Calculated properties

r2SCAN+rVV10 predicts that the V_{Sn}⁰ defect (next to 2 Si and 2 Sn) in Si₃GeSn₂ (space group Imm2) (30-atom cell) has an electronic density of states near the Fermi level (within about 0.4 eV) of 0.126 states/eV per atom.
PBEsol gives the Si_{Ge} defect (10-fold site) in MgAu₂TiGe₂ (space group R3m) (1 in 8) a lattice parameter a of 4.279 Å, a cell length c of 21.19 Å, an average distance from the dopant site to its 10 nearest neighbors of 2.866 Å and a relative change in volume per atom of -0.621 %.
revPBE predicts that the Ce_{Mg} defect in β-MgPd₃ (25% Ce) (remark: doubtful: the average over energy may be far from the value at the Fermi level itself, and can even change the other way) has an electronic density of states near the Fermi level (within about 0.4 eV) of 0.830 states/eV per atom.
PBEsol gives a (110) film of PtFe (about 8 Å thick) an electronic density of states near the Fermi level (within about 0.2 eV) of 1.120 states/eV per atom, a spin polarization P close to the Fermi level of -51.05 % and a highest spin moment of any atom of 3.080 Bohr magnetons.
PET-OMAD-S (machine-learned potential) gives ordered Sn₀.₇₅Ge₀.₂₅ (space group Cc) a mixing energy relative to Sn and Ge in the Ia3̄ structure of 16.54 meV atom⁻¹.
MACE-MPA-0 (machine-learned potential) gives the Al_{Mn}⁰ defect in C38-type MnAlGe (24-atom cell, from the pure elements) a ΔE_f of 0.76 eV.
r2SCAN+rVV10 predicts that the V_{O}⁰ defect (site 2 of 12) in Li₄Nb₃Mn₃Te₂O₁₆ (space group Cm) (28-atom cell) (remark: not the ground state; doubtful: the moment doesn't fit the electron count, so bands are partly filled on this k-mesh) has a calculated maximum bandgap in the neighbourhood of the Fermi energy of 0.431 eV and a calculated occupied-unoccupied gap of 0.000 eV.
PBEsol gives MgGePAs (space group R3m) a formation energy per atom of -0.08 eV/atom.
PBE predicts that the Mgᵢ⁰ defect in ordered Mg₀.₄Hg₀.₂Zn₀.₄Te (space group Cm) (30-atom cell) has a maximum atomic displacement in the host lattice of 1.949 Å.
PBEsol gives ordered Mg₀.₅Cd₀.₅SnO₃ (space group R3) a formation energy per atom of -1.86 eV/atom.
LDA predicts that a 2D form of SnZnSe₂ (space group R3m) (1 layer) has a cleavage energy E_cl of 0.24 J/m^2.
r2SCAN gives GaNbO₄ (space group Cmmm) a cell volume per atom of 10.9 Å3/atom. In experiments on GaNbO4 (C2), the volume is 12.59 Å³/atom (diffraction).
PBE predicts that the (11-20) surface of HfNbN2 (space group P-6m2) (4.6 Å film) has a calculated E_g of 0.00 eV.
LDA predicts that Sc₃In₂AlN₆ (space group C2/m) has a lattice parameter a of 16.32 Å, a b of 3.163 Å, a cell length c of 5.364 Å and a conventional unit-cell parameter β of 108.5 °.
HSE06@PBE predicts that the (010) surface of LaSbO4 (space group Pbcn) (12.9 Å film) has an ionization potential of 6.50 eV.
PBE gives BaS₂ (space group C2/c) a ⟨ε_∞⟩ of 4.996 and a mean long-wavelength refractive index of 2.235.
r2SCAN predicts that Ti₅Nb (space group P6/mmm) has an electronic density of states near the Fermi level (within about 0.4 eV) of 1.148 states/eV per atom.
LDA gives Ga6PSb5 (space group P1) a lattice parameter a of 4.198 Å, a b of 6.901 Å and a cell length c of 11.08 Å.
vdW-DF-cx predicts that the (010) surface of TaVO5 (space group P21/m) (3.7 Å film) has an electron affinity (EA) of 4.83 eV.
PBE predicts that CoSbS(001) surface (space group P2₁3) (8.8 Å film) has an ionization potential of 4.73 eV.
SevenNet-l3i5 (machine-learned potential) predicts that cubic BP has a bulk modulus B of 138 GPa. When it is measured, the bulk modulus is 173 GPa.
rev-vdW-DF2 predicts that a 2D form of GeBi₂Se₂Te₂ (space group R3m) (1 layer) (remark: doubtful) has an ionization potential of 4.86 eV.
HSE06@PBE predicts that ordered ZnS₀.₅Se₀.₅ (space group P3m1) (under +3% of biaxial strain in the (0001) plane) has a calculated maximum bandgap in the neighbourhood of the Fermi energy of 2.410 eV and a calculated occupied-unoccupied gap of 2.410 eV.
PBE+D3(BJ) predicts that CuGaBr₄ (space group P2/m) has a calculated E_g of 0.30 eV.
rev-vdW-DF2 gives ordered WGe₀.₅Si₁.₅(010) surface (space group Amm2) (6.9 Å film) (remark: doubtful: it includes the strain energy of another functional's geometry) a surface formation energy of 2.31 J/m^2.
PET-OMAD-S (machine-learned potential) predicts that ordered MgSn₀.₅Si₀.₅N₂ (space group I4̄) has a cell volume per atom of 12.2 Å3/atom.
r2SCAN predicts that the Nb_{Y}⁰ defect (site 1 of 2) in ordered YTa₀.₅Nb₀.₅O₄ (space group C2) (24-atom cell, from the pure elements) has a ΔE_f of 5.41 eV.
PET-OMat-S (machine-learned potential) gives α-quartz SiO₂(0001) surface (9.1 Å film) a surface formation energy of 2.24 J/m^2. Measurements on SiO2 (quartz, P3121) find a mean surface energy of 0.78 J/m² (powder).
r2SCAN predicts that HfZrCN(112̄0) surface (space group R3m) (9.8 Å film) has a workfunction of 3.09 eV.
r2SCAN predicts that the (110) surface of LiAg2Cd (space group Fm-3m) (4.6 Å film) (remark: doubtful) has an electronic density of states near the Fermi level (within about 0.2 eV) of 0.351 states/eV per atom.
HSE06@PBE gives KAsF6 (space group R-3) a calculated minimum vertical band gap of 7.994 eV.
RPBE predicts that FeB-type ZrSi(100) surface (13.9 Å film) has a workfunction of 2.48 eV.